Task: estimate the r2SCAN result for Hf$_3$Fe$_2$Si$_3$ (space group Cmcm).
Answer: atomic volume 15.4 A^3/atom

Task: estimate the r²SCAN+U fit to orders, Monte Carlo result for sodium ferrite (NaFeO$_2$) (space group P4$_1$2$_1$2) (transition: Néel).
Answer: Néel point from a spin-model fit to magnetic orders 714 K
Measurements on NaFeO2 (β, orthorhombic, Pna21) find a Néel temperature of 723 K.

Q: What does r2SCAN give for the (100) surface of Ti3GeO8 (space group Cmmm)?
A: The IP is 7.80 eV.

Q: What does r2SCAN give for the (310) Nb$_4$CoSi surface (space group P4/mcc) (NSP calculation)?
A: The vacuum work function is 4.06 eV.

Task: estimate the r2SCAN result for YCo2Si (space group Cmcm).
Answer: K$_0$ 134 GPa

Task: estimate the r2SCAN result for paraelectric lithium niobate.
Answer: atomic volume 10.6 A^3/atom
In experiments on it, the volume is 10.29 Å³/atom (diffraction).

Q: What does r2SCAN give for Ti$_2$NbTl (space group P4/mmm)?
A: The density ρ is 8.81 g/cm^3, the energy relative to competing phases is -12 meV per atom, the cohesive energy E$_c$ is 4.53 eV/atom and the DOS at the Fermi level is 0.91 per eV per atom.

Q: What does revTPSS give for Ti$_5$NbFe$_4$ (space group R-3m)?
A: The total magnetic moment per atom is 0.00 μB/atom.

Task: estimate the r²SCAN+rVV10 result for MgBeTe$_2$ (space group I-42d).
Answer: relative total energy ΔE in the α-NaFeO$_2$ structure 312 meV per atom

Task: estimate the r2SCAN result for Ti$_4$NiBi$_2$ (space group I4/mcm).
Answer: atomic volume 19.4 A^3/atom

Task: estimate the r²SCAN+rVV10 result for the (20-1) surface of KCl5 (space group Cm).
Answer: γ$_{surf}$ 0.18 J/m^2

Q: What does HSE06 give for Ba8Mn8O21 (space group Pm)?
A: The formation energy from the elements is -2.35 eV/atom.